Calculated properties

When Cu2ZnBr4 (P-42m, tetragonal) (at a pressure of 4.5 GPa) is calculated with HISS, the average volume per atom is 22.8 A^3/atom.

We ran r²SCAN on Ti3Co2PtGe3 (R32) and found that its average volume per atom is 14.3 A^3/atom.

We ran vdW-DF3-opt2 on LaRuGe (P4/nmm, tetragonal) and found that its average volume per atom is 21.7 A^3/atom.

We ran GGA-PBEsol on ordered La3Zn1.5Cd0.5 (Amm2, orthorhombic) and found that its average volume per atom is 27.4 A^3/atom.

When KCuCl2 (R-3m, rhombohedral) is calculated with r²SCAN, the average volume per atom is 35.3 A^3/atom.

When zinc-blende AlP (F-43m) (+2.4% uniaxial strain along [111]) is calculated with PET-OMat-S+D3(BJ) (machine-learned potential), the average volume per atom is 20.5 A^3/atom.

We ran PET-OMat-S (machine-learned potential) on MoTi2Al (Fm-3m, cubic) and found that its average volume per atom is 16.0 A^3/atom.

When CaLa2InN (P4/mmm, tetragonal) is calculated with HISS, the average volume per atom is 26.1 A^3/atom.

When Hf2PbSiO8 (Cmm2) is calculated with GGA-PBEsol, the average volume per atom is 11.6 A^3/atom.

When Ta2Si3C4Ge (I-4m2) is calculated with r²SCAN, the average volume per atom is 13.6 A^3/atom.

When AgGaO2 (I-42d, tetragonal) (ε_[110] = -2.4%, uniaxial) is calculated with SevenNet-0 (machine-learned potential), the average volume per atom is 14.0 A^3/atom. As measured, unstrained AgGaO2 (Pna21) has a volume of 13.59 Å³/atom (293 K, diffraction).

When MnAg2SnTe4 (I-42m, tetragonal) is calculated with MACE-MPA-0 (machine-learned potential), the average volume per atom is 33.8 A^3/atom.